[LDA] monoclinic W2MoSi3Ge3 (space group No. 5): energy of mixing ΔE_mix (reference states: W2MoSi6 and W2MoGe6, both in space group C222) = 29.45 meV atom⁻¹
[r²SCAN] MgFe2O4 (space group Imma), Zn substituting for Mg, 1 in 4: computed maximum bandgap in the neighbourhood of the Fermi energy = 0.835 eV, computed energy gap between occupied and unoccupied states = 0.835 eV
[PBEsol] cubic K4Br3Cl (space group No. 229), S(Br), 1-in-12 replacement: net μ_spin per cell = 1 μ_B
[PBE] γ-TaNO (001), film thickness 6.4 Å: computed bandgap = 1.97 eV [experiment: bulk TaNO (C2/m): optical gap 2.15 eV (roughly, at an unstated temperature)]
[r²SCAN] orthorhombic AgCrTiS4 (space group No. 74): ΔH_f = -1.07 eV/atom
[PBE] orthorhombic LiTi2O4 (space group No. 44): density of states within about 0.4 eV of the Fermi energy = 0.227 states/eV per atom
[PBE] tetragonal Zr2GeSiO8 (space group No. 82), neutral V(Zr) (site 1 of 2), cell size N_atoms = 24: mean radial shift ⟨Δr⟩ of the defect's first neighbours (negative if inward) = 0.206 Å, maximum displacement of a host atom from its unrelaxed position = 0.473 Å
[LDA] trigonal Mo2SSe3 (space group No. 156), neutral V(Mo) (next to 3 S and 3 Se), 24-atom host supercell, chemical potentials taken from the elemental phases (remark: doubtful: it includes the strain energy of another functional's geometry): defect formation energy = 5.97 eV